Task: estimate the r2SCAN result for Mn6AlSb (P4/mmm).
Answer: V/N 15 A^3/atom

When FeS (P-62c) is measured, the volume is 15.10 Å³/atom (diffraction).
Task: estimate the r2SCAN+rVV10 result for iron(II) sulfide (Pnma).
Answer: V/N 19 A^3/atom